Ga6In6TeS2Se9 [P31m, No. 157] (ε_biax = +3.6% in the (0001) plane, all other strains zero) was studied in PBE+D3(BJ), where its average nearest-neighbor distance equals 2.589 Å, its minimum first-shell coordination distance d_min of In equals 2.547 Å and its longest center-to-vertex distance in the In coordination polyhedron equals 2.832 Å. Within PET-OMat-S (machine-learned potential), WC-type NbN [P-6m2, No. 187] is found to have an energy per atom referenced to the P63/mmc structure of -227.8 meV per atom. Within GGA-PBEsol, GaPO4 [I-4, No. 82] (+1.2% uniaxial strain parallel to [110]) (remark: doubtful) is found to have a hole effective mass (harmonic mean over directions) of 4.635 m_e. TiMgO3 [P4mm, No. 99] was studied in SevenNet-l3i5+D3(BJ) (machine-learned potential), where its volume equals 12.5 Å3/atom. As measured, TiMgO3 (R-3) has a volume of 10.25 Å³/atom (diffraction).